lithium metavanadate (space group Pnma) by r2SCAN → bulk elastic modulus 57 GPa
TaNb2Re3 (space group P-3m1), (01-12) surface plane by r2SCAN → surface energy σ 3.2 J/m^2
W4C3O2 (space group R-3m), (11-23) surface plane by r2SCAN → surface energy σ 3.6 J/m^2
Ba3In2O6 (space group I4/mmm) by HSE06 → calculated minimum direct band gap 2.84 eV, calculated energy gap including spin-orbit interaction 2.10 eV; vs experiment: band gap 2.8 eV (tetragonal, powder)